DFT results

AuCrS2 in No. 166, -2% biaxial strain in the (10-10) plane; HSE06; computed band-gap energy: 1.74 eV
Rb2Li2CaZnSe4 in No. 21; DD-PBE0; computed band-gap energy: 3.71 eV
CsKScBiTe4 in No. 10; HSE06; computed band-gap energy: 1.96 eV
BeZn3Se4 in No. 121; SG4; computed band-gap energy: 1.86 eV
Ca6SnS8 in Fm-3m; TM; computed band-gap energy: 1.33 eV
LaCo2Ga2 in No. 139; PBEsol+DMFT; computed band-gap energy: 0.00 eV
ordered GaTe0.5Se0.5 in No. 6; HISS+SOC; computed band-gap energy: 1.16 eV; vs experimental value: GaTe0.5Se0.5 (alloy, monoclinic, C2/m): band gap 1.8 eV (nanostructure, photoluminescence)
Ba2AlSbO6 in No. 225; r2SCAN; computed band-gap energy: 2.30 eV
Ta4Al3 in No. 191; HSEsol; computed band-gap energy: 0.00 eV
RbKBaSrCl6 in R3; LDA; computed band-gap energy: 5.07 eV
Sr2Bi2O2S3 in No. 12; HSE06; computed band-gap energy: 2.10 eV
NbSiAs in P4/nmm; PBEsol+DMFT; computed band-gap energy: 0.00 eV; vs experimental value: band gap 0 eV (PbFCl type, a metal, no gap)
PbCd2Se3 in No. 44; rev-vdW-DF2; computed band-gap energy: 1.37 eV
BeZnSn2P2As2 in No. 1; DD-r2SCANH; computed band-gap energy: 1.52 eV
NaCl-type AlAs; rev-vdW-DF2; computed band-gap energy: 0.00 eV; vs experimental value: AlAs (F-43m): band gap 2.16 eV
BaCdOS in No. 186; HSE06; computed band-gap energy: 3.04 eV
ordered Sn0.5Si2.5As4 in No. 6; LDA; computed band-gap energy: 0.00 eV
BeCd4SeTe4 in No. 160; r2SCAN50; computed band-gap energy: 3.76 eV
kesterite Cu2CdGeSe4 in I-4; GW (G0W0 from r2SCAN); computed band-gap energy: 0.35 eV; vs experimental value: Cu2CdGeSe4 (tetragonal stannite, I-42m): band gap 1.2 eV (single crystal, 300 K, optical absorption)
Sn5SSe3Te in I4mm; SOGGA; computed band-gap energy: 0.00 eV
Rb2YScS4 in No. 164; MS-PBEl; computed band-gap energy: 2.55 eV
Ta2Zr2Ru in I4/mmm; r2SCAN-L; computed band-gap energy: 0.00 eV
RhAsTe in No. 198; HSE06; computed band-gap energy: 1.04 eV
Ag2B in No. 194; HSE06; computed band-gap energy: 0.00 eV
inverse Heusler Mn2RuSn in F-43m, -1.5% biaxial strain in the (111) plane; LDA; computed band-gap energy: 0.00 eV
Nb4Mo3Pt in Pmmm; HSE06; computed band-gap energy: 0.00 eV
2H-WSe2 in No. 194; evGW0@r2SCAN; computed band-gap energy: 1.40 eV; vs experimental value: band gap 1.3 eV (2H, time-resolved ARPES)
Ra3Sr2CaSe3Te3 in No. 8; HSE06; computed band-gap energy: 2.55 eV
Ag3B in No. 182, on the lattice of Pd3B; vdW-DF-cx; computed band-gap energy: 0.00 eV
CoSn in No. 63; HISS; computed band-gap energy: 0.00 eV; vs experimental value: CoSn (P6/mmm): band gap 0 eV (metallic, no gap)
PbZnTe2 in No. 8; optB88-vdW; computed band-gap energy: 0.42 eV
Te2Se in No. 186, +3% uniaxial strain along [1-100]; HSE06+D3; computed band-gap energy: 0.63 eV